DFT results

Crystal & Space group & System & Functional & Result & experiment \\
\hline
Ti₂Mo₂CN(100) surface & I-4m2 & 4.2 Å thick film & PBEsol & surface energy 2.10 J/m^2 & - \\
LiMgH₃(11-20) surface & R3c & 7.4 Å thick film & r²SCAN & CBM depth below vacuum 2.17 eV & - \\
Mn3Ge & Pm-3m & - & WC & density of states within about 0.2 eV of the Fermi energy 1.107 states/eV per atom; DOS spin polarization near E_F 62.58 %; largest on-site spin moment 1.659 Bohr magnetons & ordered moment 0.87 μB (powder, for Mn, saturation magnetisation per Mn) \\
AgCu₃O₂ & - & slab model of the (0001) surface, around 12 Å in thickness, indices relative to the ordered structure's axes & PBE & ionization potential 5.33 eV & - \\